First-principles data

PtPdGeSi (Pm) was studied in PET-OMat-S (machine-learned potential) (remark: without LO-TO splitting), where its highest Γ-point phonon frequency equals 367 cm⁻¹.
Cu3N (Pm-3m) (uniaxial strain ε = -3.6% along [001]) was studied in PBEsol+U (remark: without LO-TO splitting), where its highest Γ-point phonon frequency equals 815 cm⁻¹. As measured, Cu3N (cubic anti-ReO3, Pm-3m) has a highest zone-centre phonon of 629.1 cm⁻¹ (film, FTIR reflectivity and transmissivity).